Calculations on AlNiCo2 (P4/mmm) with HSE06 (remark: doubtful: it relaxed to a cell whose proportions differ from the given one's by over 8%) yield a net magnetic moment of 0.84 μB per atom.

Calculations on Ga2MoZr2 (P4/mbm) with r²SCAN yield a density of states within about 0.2 eV of the Fermi level of 0.565 states/eV per atom.

Calculations on AlNi2V (P4/mmm) (-1% biaxial strain in the (001) plane) with r²SCAN yield a volume of 11.6 Å³ per atom.

Calculations on C6H6Te6 (P21/c) with rVV10 yield a formation energy of 0.29 eV per atom.

Calculations on ReB3 (R-3m) with PBEsol yield a volume of 9.0 Å³ per atom.

Calculations on anti-CdI2-type Ti2O (P-3m1) with r²SCAN yield a volume of 12.2 Å³ per atom.

With MACE-MPA-0 (machine-learned potential), we obtain for MoNb15 (Cmmm) a lowest optical phonon at the zone centre (negative if imaginary) of 67.55 cm⁻¹.

With PBEsol, we obtain for PdIrSr (Imma) a formation energy of -0.39 eV per atom.

With PET-OMat-S (machine-learned potential), we obtain for FeCaRbCsH6 (P3m1) (remark: without LO-TO splitting) a highest zone-center phonon frequency of 1462 cm⁻¹.

With BEEF-vdW, we obtain for AuMn4C2As (P-6m2) a net magnetic moment of 1.07 μB per atom.

With HSE06, we obtain for MgC2 (P4_2/mnm) (+3% biaxial strain in the (100) plane, other dimensions held) a calculated smallest direct gap of 4.178 eV, an energy relative to the unstrained cell of 10.98 meV/atom and a mean in-plane stress, positive in tension of 4.400 GPa.

Calculations on AgSr5 (P4/mmm) with r2SCAN+SOC (remark: doubtful: it includes the strain energy of another functional's geometry) yield a formation energy of -0.07 eV per atom.

Calculations on Pt6IrFe (I4/mmm) (-1% biaxial strain in the (001) plane) with r²SCAN yield a net magnetic moment of 0.62 μB per atom.

Calculations on MgO (Pm-3m) (at 16 GPa) with WC yield a hole mass (harmonic mean over directions) of 1.080 m_e.

Calculations on CTe2 (P4_12_12) (at 2 GPa) with HSE06 (remark: doubtful: it includes the strain energy of another functional's geometry) yield an enthalpy relative to the P42/mnm structure of -280.1 meV/atom.

Calculations on Cu5Ge (R32) (+1.5% uniaxial strain along [11-20]) with PBEsol yield a volume of 11.9 Å³ per atom.

Calculations on tetrataenite (FeNi) with PBEsol (remark: not the ground state) yield a density of states within about 0.4 eV of the Fermi level of 1.260 states/eV per atom and a largest spin moment on one atom of 2.343 μB. Measurements on Fe0.5Ni0.5 (alloy, Fm-3m) find an ordered moment of 2.6 μB (for Fe, neutron diffraction and magnetometry).

Calculations on Ca3SnO5 (I4/mcm) with PBEsol yield a formation energy of -2.37 eV per atom.

With HSE06, we obtain for Ge2Sb4SeTe7 (Pm) (+3.38% shear strain between [010] and [001]) a calculated smallest direct gap of 0.389 eV.

With GAM, we obtain for AgBC4N4 (P-43m) (-0.8% biaxial strain in the (001) plane) a median energy of the optical transitions of 7.745 eV, an energy relative to the unstrained cell of 0.007 meV/atom and a mean in-plane stress, positive in tension of -0.069 GPa.

Calculations on NiYb2BaO5 (Immm) (+1.5% uniaxial strain along [001]) with r²SCAN (remark: 4f levels left out) yield a calculated band gap of 1.42 eV.

With PBEsol, we obtain for Sn2Nb6As (P-62m) a volume of 18.2 Å³ per atom.

Calculations on Hf5Ga2Si3 (R-3m) with MACE-MPA-0 (machine-learned potential) yield a shear modulus (Hill average) of 37.86 GPa, a Young's modulus (Hill average) of 100.8 GPa, an elastic constant C11 of 124.3 GPa, an elastic constant C12 of 80.93 GPa, an elastic constant C13 of 88.68 GPa and an elastic constant C33 of 132.5 GPa.

Calculations on C2H8N2 (P2_1/c) (at 2 GPa) with HSE06+BSE yield a binding energy of the lowest direct exciton of 0.797 eV, an energy of the lowest bright exciton of 5.246 eV and a refractive index at 589 nm with excitons of 1.719.

With SevenNet-l3i5+D3(BJ) (machine-learned potential), we obtain for CrVO4-type GaPO4 (Cmcm) a volume of 10.5 Å³ per atom. As measured, GaPO4 (P3121) has a volume of 12.60 Å³/atom (173 K, diffraction).

With PBEsol, we obtain for CrNb5C3N3 (P3m1) a formation energy of -0.71 eV per atom.

Calculations on ordered CdSe0.2Te0.8 (I-4) with PBEsol+D3 yield a volume of 32.1 Å³ per atom.

Calculations on PdMn (P4/mmm) (at 12 GPa) with PBEsol (remark: not the ground state) yield a density of 9.914 g/cm³, a mean distance to the nearest neighbour of 2.617 Å, a shortest distance from Mn to its first shell of neighbours of 2.617 Å and a change in volume of -6.273 %.

With PBEsol, we obtain for Sn4Cu2VZr (P4mm) (remark: without LO-TO splitting) a highest zone-center phonon frequency of 214 cm⁻¹.

With r²SCAN, we obtain for AlGa5B2N8 (P3m1) (at 3 GPa) a hole mass (harmonic mean over directions) of 0.667 m_e.

With LAK, we obtain for Ti3S4SeTe (P3m1) a density of states within about 0.2 eV of the Fermi level of 0.327 states/eV per atom.

Calculations on NiPt2CoFe6 (P4mm) with r²SCAN (remark: doubtful) yield a longest distance from Ni to its first shell of neighbours of 2.967 Å.